{"formula": "tetragonal Rh3Ru4", "sg": "I4/mmm", "case": "at the lattice parameters of Ru4Pt3", "xc": "GGA-PBEsol", "computed electronic band gap [eV]": 0.00}
{"formula": "orthorhombic SnGa5Fe10", "sg": "Immm", "xc": "PBEsol+SOC", "mean density of states in a window of roughly ±0.4 eV centred on E_F [states/eV per atom]": 0.913, "largest local spin magnetic moment μ_spin [μ_B]": 2.168, "maximum absolute site-resolved orbital moment m_orb [μ_B]": 0.069}
{"formula": "monoclinic InBi2S4I", "sg": "C2/m", "xc": "WC", "computed minimum direct band gap [eV]": 1.249}
{"formula": "monoclinic C8H8BrNSe2", "sg": "P2_1", "xc": "r²SCAN+D3(BJ)", "remark": "doubtful", "hole effective mass m_h* harmonically averaged over directions [mₑ]": 4.541}
{"formula": "zinc-blende GaSb", "sg": "F-43m", "case": "-0.8% biaxial strain in the (001) plane", "xc": "LDA", "remark": "doubtful: differences from other cells or methods may come from unequal k-meshes, smearings or other settings; without LO-TO splitting", "top zone-centre optical mode [cm-1]": 234, "experimental value": "GaSb (F-43m): highest zone-centre phonon 226 cm⁻¹ (by Raman scattering, on a bulk sample)"}
{"formula": "SrCd2YTe4", "sg": "Imma", "case": "Imma order with 62% unlike pairs", "xc": "r²SCAN-L", "computed electronic band gap [eV]": 0.00}
{"formula": "Eu2Zn2GeSn", "sg": "P-6m2", "xc": "LDA+U", "mean atomic volume [A^3/atom]": 23.0}
{"formula": "tetragonal MgGeS2", "sg": "P4/mmm", "xc": "vdW-DF-cx", "mean atomic volume [A^3/atom]": 19.1}
{"formula": "cubic Cu3AsSe4", "sg": "P-43m", "xc": "MACE-MPA-0 (machine-learned potential)", "mean atomic volume [A^3/atom]": 22.3}
{"formula": "tetragonal GaZnMg4", "sg": "P4/mmm", "case": "uniaxial ε_[100] = +3%, ε_⊥ = 0", "xc": "r²SCAN", "mean density of states in a window of roughly ±0.2 eV centred on E_F [states/eV per atom]": 0.344, "stress along the uniaxial loading direction (positive for tension) [GPa]": 2.243}
{"formula": "Cs2Pt4SeS5", "sg": "Cm", "xc": "HSE", "computed electronic band gap [eV]": 2.14}
{"formula": "monoclinic Pd8Co2Mn", "sg": "C2/m", "xc": "GGA-PBEsol", "magnetic moment [μB/atom]": 0.94}
{"formula": "Ti3NP", "sg": "I4/mcm", "xc": "PBEsol+DMFT", "largest persistent d-electron local moment in the paramagnet [μ_B]": 0.205, "maximum short-time (τ = 0) d-shell moment [μ_B]": 1.612, "quasi-particle mass in units of the bare band mass": 1.224}
{"formula": "orthorhombic AlAg", "sg": "Cmmm", "xc": "GGA-PBEsol", "power reflection coefficient at 589 nm [%]": 61.52, "real part of the complex refractive index at 589 nm": 2.344, "k at 589 nm": 3.631, "real part of the complex refractive index at 193 nm": 0.785, "k at 193 nm": 1.435}
{"formula": "trigonal WSSe", "sg": "P3m1", "xc": "HSE06+D3", "remark": "doubtful", "hole effective mass m_h* harmonically averaged over directions [mₑ]": 0.803}
{"formula": "rhombohedral InTlB2O6", "sg": "R-3", "case": "ε_biax = -1% in the (11-20) plane", "xc": "LDA", "hole effective mass m_h* harmonically averaged over directions [mₑ]": 1.346, "strain energy per atom [meV atom⁻¹]": 1.586, "half-trace of the in-plane stress tensor (compression negative) [GPa]": -2.376}